Crystal & Symmetry & System & Functional & Remark & Result & experiment \\
\hline
tetragonal WMoO6 & P4cc, no. 103 & -2.25% biaxial strain in the (001) plane, other dimensions held & DFT (PBEsol) & doubtful & mean electron effective mass 0.26 m_e & - \\
hexagonal La2O3 & P6/mmm, no. 191 & started as P-62m & RPBE+D3 & doubtful: it includes the strain energy of another functional's geometry & energy relative to the P-3m1 structure 254.2 meV/atom & - \\
trigonal CoNi3Si2 & P-3m1, no. 164 & - & PET-OMat-S (machine-learned potential) & - & lowest optical phonon at the zone centre (negative if imaginary) 138.0 cm⁻¹ & - \\
hcp Cu & P63/mmc & - & DFT (r2SCAN) & - & volume 12 Å³/atom & Cu (Fm-3m): volume 11.81 Å³/atom (diffraction) \\
WZ AlAs & - & - & HSE06@PBE & - & computed band gap 2.4 eV & AlAs (F-43m): band gap 2.16 eV (approximate) \\
B20 RuGe & P2_13, no. 198 & +0.75% biaxial strain in the (001) plane & HSE06@PBE & doubtful: the step to a band edge, which was taken from another method's bands, may not hold here & computed band gap 0.2 eV & unstrained RuGe (B20 cubic, P213): band gap 0.15 eV (ceramic, electrical resistivity) \\
HgTe & F-43m & +1.6% uniaxial strain along [001] & DFT (PBEsol) & without LO-TO splitting & highest zone-center phonon frequency 110 cm-1 & HgTe (zinc blende, F-43m): highest zone-centre phonon 116 cm⁻¹ (film, 1.5 K, resonant Raman scattering) \\
Hf2PtNiGe2 & P-4m2 & +1% biaxial strain in the (001) plane & DFT (PBE) & - & energy relative to the unstrained cell 2.283 meV/atom; mean in-plane stress, positive in tension 2.057 GPa & - \\
TaNbRu6 & P4/mmm & +1.5% uniaxial strain along [100], other dimensions held & PET-OMat-S (machine-learned potential) & - & energy relative to the unstrained cell 3.381 meV/atom; uniaxial stress, positive in tension 4.822 GPa & - \\
monoclinic TaWMo2N2 & P2_1/m, no. 11 & - & DFT (PBEsol) & - & formation energy -0.6 eV/atom & - \\
tetragonal PbTi2SnS6 & P4/mmm, no. 123 & - & DFT (PBEsol) & - & volume 21 Å³/atom & - \\
In2GaSe3 & - & 2D slab, -1% uniaxial strain along a shortest lattice vector & DFT (PBEsol) & - & transverse strain in the plane 0.278 % & - \\
tetragonal Ag2InN2I & I-4m2, no. 119 & +1.5% biaxial strain in the (001) plane & DFT (PBEsol) & - & computed band gap 0.0 eV & - \\
hexagonal CoAs & P6_3/mmc, no. 194 & - & LAK & - & density of states within about 0.2 eV of the Fermi level 0.590 states/eV per atom; mean Fermi velocity 5.048 10⁵ m/s & - \\
monoclinic HfSiC2 & Cm, no. 8 & - & DFT (PBE) & - & computed band gap 0.8 eV & - \\
rhombohedral NaCuNb2O6 & R3, no. 146 & - & WC & doubtful & mean electron effective mass 1.02 m_e & - \\
orthorhombic NbTi3C4 & Pmmm, no. 47 & -2.4% biaxial strain in the (001) plane & DFT (PBE) & doubtful: the k-mesh, or the interpolation on it, may be too coarse & density of states within about 0.2 eV of the Fermi level 0.242 states/eV per atom & - \\
monoclinic Mg2ZnO3 & C2/m, no. 12 & - & DFT (PBEsol) & - & static dielectric constant 14 & - \\
ScCoPd & Imma & - & DFT (PBE) & - & density 7.443 g/cm³; mean distance to the nearest neighbour 2.624 Å; lattice constant a 4.845 Å; lattice constant b 5.293 Å; lattice constant c 7.319 Å; mean distance from the Co site to its 6 nearest neighbours 2.516 Å & - \\
tetragonal Mg2Co3Ni3C2 & P4mm, no. 99 & - & MACE-MPA-0 (machine-learned potential) & without LO-TO splitting & highest zone-center phonon frequency 537 cm-1 & - \\
NbZrO4 & Pmn21 & - & DFT (r2SCAN) & - & volume 12 Å³/atom & - \\
trigonal In2GaAlO4 & P-3m1, no. 164 & - & DFT (PBE) & - & lattice constant a 2.984 Å; lattice constant c 13.15 Å; density 6.394 g/cm³; mean distance to the nearest neighbour 2.064 Å & - \\
orthorhombic GeSiO3 & Amm2, no. 38 & - & MACE-MPA-0 (machine-learned potential) & without LO-TO splitting & highest zone-center phonon frequency 870 cm-1 & - \\
trigonal Sn2CSi & P3m1, no. 156 & +1.2% uniaxial strain along [0001] & DFT (PBE) & - & mean transverse strain -0.278 % & - \\
trigonal MgZnSe2 & P3m1, no. 156 & - & DFT (PBE) & - & hole mass (harmonic mean over directions) 0.346 m_e; shear modulus (Hill average) 19.64 GPa; Young's modulus (Hill average) 52.11 GPa; elastic constant C11 77.77 GPa; elastic constant C12 38.75 GPa & - \\
tetragonal Hf4NbN5 & I4/mmm, no. 139 & +2.4% biaxial strain in the (100) plane & DFT (PBE) & - & volume 12 Å³/atom & - \\
tetragonal Sr2MoCrO6 & P4/mmm, no. 123 & - & DFT (r2SCAN) & not the ground state; doubtful & net magnetic moment 0.2 μB/atom & - \\
hematite (Fe2O3) & - & - & WC & doubtful: the run may have ended in a false, metastable or unconverged electronic or spin state & computed smallest direct gap 0.358 eV & smallest direct gap 2.58 eV (corundum, photoelectrochemical spectral response) \\
trigonal ZnBe2N2 & P-3m1, no. 164 & - & WC & - & hole mass (harmonic mean over directions) 0.630 m_e & - \\
cubic Al3InN4 & P-43m, no. 215 & at 1.5 GPa & DFT (PBE) & - & computed smallest direct gap 2.462 eV & - \\
monoclinic W2S3Se & P2/m, no. 10 & - & GFN1-xTB (tight binding) & - & computed band gap 1.6 eV & - \\
orthorhombic HfTi3 & Pmmm, no. 47 & - & AM05 & - & formation energy 0.1 eV/atom & - \\